Computed values

* AlB2N2P in Imm2, neutral B vacancy (next to 4 N), 30-atom cell, from the pure elements: MACE-MPA-0 (machine-learned potential) E_form 0.75 eV
* L11 PtCu in R-3m, (11-20) surface, 9.6 Å film: LDA calculated energy band gap 0.00 eV
* 3R-molybdenum diselenide: PET-MAD-S 1.6+D3(BJ) (machine-learned potential) arithmetic mean of the Voigt and Reuss shear moduli 33.81 GPa, VRH Young's modulus 79.86 GPa, elastic stiffness c11 165.4 GPa, elastic stiffness c12 26.27 GPa, elastic stiffness c13 9.74 GPa, elastic stiffness c33 39.98 GPa
* alpha-quartz GeO2 in P3121: PW91 formation energy -1.45 eV per atom [observed: formation enthalpy -1.904 eV/atom (quartz type)]
* CdAs in Pbca, (010) surface, 7.8 Å film: PET-OMAD-S (machine-learned potential) surface energy per unit area 0.52 J/m^2
* Ti2VMoSi8 in C222: PBE DOS near E_F (about ±0.4 eV) 0.379 states/eV per atom, E_mix (ref. TiMoSi4 and TiVSi4, both F222) -0.238 meV/atom
* α-lead(II) fluoride in No. 62, (010) face, 9.6 Å thin film: PBEsol VBM depth below vacuum 6.09 eV
* ScAgP2S6 in P-31c, sheet, 1 layer: r2SCAN VBM depth below vacuum 6.36 eV
* Ge4Si3C in No. 8, (010) face, 9.4 Å thin film: LDA calculated energy band gap 0.21 eV
* AgAu2In in No. 22: PBEsol volume per atom 17.8 Å3/atom
* InGaS3 in R3c: LDA transverse elastic wave velocity in the polycrystal 2.289 km/s, Θ_D (elastic) 285.6 K
* TiNiSi in No. 216: PBEsol elastic stiffness c44 109.1 GPa, polycrystalline Poisson's ratio ν (Hill average) 0.254, isotropic aggregate V_P 7.559 km/s, transverse elastic wave velocity in the polycrystal 4.340 km/s, Θ_D (elastic) 595.6 K
* Bi2SSeTe in No. 160, sheet, thickness 1 layer: PBE+D3(BJ) (remark: doubtful) VBM depth below vacuum 5.92 eV
* AlP in Imm2, neutral P vacancy, under -1% of biaxial strain in the (110) plane, 32-atom cell: rSCAN total spin moment per cell 1 Bohr magnetons, largest local magnetic moment (spin contribution) 0.098 Bohr magnetons
* Na6PBi in No. 187, neutral Na-site vacancy (11-fold site), 24-atom supercell, referenced to the pure elements: PBEsol E_form 1.00 eV
* Mg2SnSiN4 in No. 82, Si-site In, substitution level 1/4: PBEsol unit cell dimension a 4.734 Å, unit cell dimension c 9.051 Å, average of the 4 shortest interatomic distances from the doping site 2.109 Å, ΔV/V (per-atom volumes) 3.900 %
* orthorhombic GeS in Pnma, sheet, 1 layer: LDA+SOC calculated energy band gap 1.53 eV [observed: GeS (Pnma): band gap 1.6 eV (nanostructure, 60 layers, absorption edge)]
* HgZn7S6Se2 in No. 8, neutral S-site vacancy (site 6 of 6), 32-atom supercell, referenced to the pure elements: r2SCAN+SOC (remark: doubtful: it includes the strain energy of another functional's geometry) E_form 4.10 eV
* Ti7Nb3Si6 in P-62m, Ta substituting for Ti (8-fold site), 7.14% Ta: PBEsol DOS near E_F (about ±0.4 eV) 0.835 states/eV per atom
* SrPtZnGa in R3m, (11-20) surface, 6.5 Å film: r2SCAN+SOC (remark: doubtful: it includes the strain energy of another functional's geometry) surface energy per unit area 0.93 J/m^2
* Bi2InSbTe6, neutral Sb-on-Bi antisite (site 1 of 2) in a sheet, 20-atom cell, from the pure elements: PBE+D3 (remark: doubtful: it includes the strain energy of another functional's geometry) E_form 0.21 eV
* Ga2AlAs2Sb in No. 156, (11-20) face, 8.2 Å thin film: LDA (remark: doubtful: it includes the strain energy of another functional's geometry) surface energy per unit area 0.71 J/m^2
* TaSiC2 in No. 156: PBEsol formation energy 0.01 eV per atom
* PdCoO2 delafossite, (11-20) face, 8.4 Å thin film: PBE DOS near E_F (about ±0.2 eV) 0.588 states/eV per atom